* ZrCoBi (space group F-43m), -0.75% uniaxial strain along [110]: GGA-PBEsol computed direct gap Eg,dir 1.709 eV
* Pb3ZnTe4 (space group R-3m, no. 166): MACE-MPA-0 (machine-learned potential) lowest ω_opt(Γ) (< 0 if imaginary) -25.62 cm⁻¹
* ordered CdTe0.5S0.5 (space group P-4m2, no. 115): Stillinger-Weber (force field) lowest ω_opt(Γ) (< 0 if imaginary) 101.2 cm⁻¹
* Ge-III: GGA-PBE (remark: doubtful) energy per atom referenced to the P63/mmc structure 121.9 meV atom⁻¹
* scheelite-type NaReO4: r²SCAN bulk modulus K 32 GPa
* GdGa2AlO6 (space group Cm, no. 8), at 3 gigapascals: MACE-MPA-0 (machine-learned potential) average volume per atom 12 Å³/atom
* PtNiGe2 (space group Pmc21), -2% uniaxial strain along [001]: GGA-PBE length of lattice vector a 3.639 angstrom, cell length b 6.121 angstrom, lattice parameter c 5.472 angstrom, calculated density 10.87 g/cc, average nearest-neighbor distance 2.421 angstrom, shortest Pt–neighbor distance in the first coordination shell 2.465 angstrom
* VSnS2Se2, atomically thin sheet: DFT-LDA magnetic moment per atom 0.1 Bohr magnetons per atom
* MgZnSeTe (space group Pmm2), +1.5% biaxial strain in the (001) plane: HSE computed direct gap Eg,dir 2.239 eV
* FeCoB2 (space group Pmc21), -1.2% biaxial strain in the (001) plane: PET-OMat-S (machine-learned potential) average volume per atom 8 Å³/atom
* ordered W0.75Mo0.25O3 (space group Pmm2, no. 25), biaxial ε∥ = +0.8%, (001) plane: HSE computed band-gap energy 1.4 eV
* ordered Ge1.5Si1.5N4 (space group P31c, no. 159), +3% biaxial strain in (0001), no Poisson relaxation: GGA-PBEsol total energy per atom referenced to zero strain 28.68 meV atom⁻¹, average in-plane normal stress (+ tensile, − compressive) 12.98 GPa
* Sn2C3Si3 (space group Cm), +2.25% uniaxial strain along [001], other dimensions held: WC D(E) averaged from about 0.2 eV below to about 0.2 eV above EF 0.159 states/eV per atom
* Sn2CdO3 (space group P4/nmm): DFT-LDA D(E) averaged from about 0.4 eV below to about 0.4 eV above EF 0.193 states/eV per atom
* Pt5NiGe2Si2 (space group Cm, no. 8), biaxial ε∥ = -1%, (001) plane: SevenNet-l3i5 (machine-learned potential) average volume per atom 15 Å³/atom
* 2H-WSe2, ε_[0001] = -3.6%, uniaxial: PBE+D3(BJ) lowest ω_opt(Γ) (< 0 if imaginary) 33.80 cm⁻¹, average electronic part of the relative permittivity 14.00
* GeScSbSe2Te2 (space group I-4m2, no. 119), ε_[001] = -2.4%, uniaxial: GGA-PBE total energy per atom referenced to zero strain 6.138 meV atom⁻¹, σ (uniaxial, tension positive) -2.955 GPa
* As (space group P4/mmm, no. 123): DFT-LDA average volume per atom 19 Å³/atom [experimental value: As (R-3m): volume 21.30 Å³/atom (4 K, diffraction)]
* EuNb2O6 (space group P4/mmm, no. 123), ε_[001] = +1%, uniaxial: SevenNet-0 (machine-learned potential) total energy per atom referenced to zero strain 1.170 meV atom⁻¹, σ (uniaxial, tension positive) 2.582 GPa
* ordered PbHf0.5Zr0.5O3 (space group Fm-3m, no. 225): r²SCAN E_f -2.7 eV/atom
* ordered In0.25Ga0.75Te0.5Se0.5 (space group P3m1, no. 156), biaxial ε∥ = -1.6%, (0001) plane: r2SCAN+D4 computed direct gap Eg,dir 1.024 eV
* CsAsCl4 (space group Cmmm, no. 65): DFT-LDA (remark: without LO-TO splitting) highest optical phonon frequency at Γ 287 cm⁻¹
* TaVO5 (space group P21/m, no. 11), under +2.25% shear between [100] and [010]: SCAN computed band-gap energy 1.8 eV
* AlBP2 (space group P-6m2, no. 187): PBE+D3(BJ) average volume per atom 20 Å³/atom